{"compound": "KH₃Se₂O₆", "space_group": "Pbcn", "method": "r2SCAN", "non-SOC r2SCAN band gap [eV]": 5.04, "measured": "optical gap 4.88 eV (single crystal, 293 K, optical absorption edge)"}
{"compound": "Cs2CdPH", "space_group": "P21/m", "method": "r2SCAN", "non-SOC r2SCAN band gap [eV]": 1.91}
{"compound": "Ge₂ClF₄", "space_group": "P1", "method": "r2SCAN", "non-SOC r2SCAN band gap [eV]": 4.30}
{"compound": "NaPdIO₆", "space_group": "P3̄1c", "method": "r2SCAN", "non-SOC r2SCAN band gap [eV]": 2.14}
{"compound": "LiAg2LaCl6", "space_group": "R3", "method": "r2SCAN", "non-SOC r2SCAN band gap [eV]": 3.38}
{"compound": "monoclinic Mg₂B₂O₅", "method": "r2SCAN", "non-SOC r2SCAN band gap [eV]": 6.07}
{"compound": "KDP (KH₂PO₄)", "space_group": "I4̄2d", "method": "r2SCAN", "non-SOC r2SCAN band gap [eV]": 6.45, "measured": "band gap 7.0 eV (298 K)"}
{"compound": "C20H20N2O8", "space_group": "P-1", "method": "r2SCAN", "non-SOC r2SCAN band gap [eV]": 3.34}
{"compound": "RbNbOBr₄", "space_group": "C2", "method": "r2SCAN", "non-SOC r2SCAN band gap [eV]": 2.19}
{"compound": "C₂₀H₁₉N", "space_group": "P1̄", "method": "r2SCAN", "non-SOC r2SCAN band gap [eV]": 3.32}
{"compound": "CaTiO₃", "space_group": "Imma", "method": "r2SCAN", "non-SOC r2SCAN band gap [eV]": 2.64, "measured": "CaTiO3 (Pnma): band gap 3.4 eV (single crystal)"}
{"compound": "KIF₂", "space_group": "R3̄m", "method": "r2SCAN", "non-SOC r2SCAN band gap [eV]": 2.13}
{"compound": "(H3O)SO3F", "space_group": "Pnma", "method": "r2SCAN", "non-SOC r2SCAN band gap [eV]": 6.49}
{"compound": "CsCuF4", "space_group": "I4/mcm", "method": "r2SCAN", "non-SOC r2SCAN band gap [eV]": 2.07}
{"compound": "KPbCl₃", "space_group": "Cmcm", "method": "r2SCAN", "non-SOC r2SCAN band gap [eV]": 3.73}
{"compound": "tetragonal YOF", "method": "r2SCAN", "non-SOC r2SCAN band gap [eV]": 5.46, "measured": "YOF (R-3m): band gap 7.2 eV (powder)"}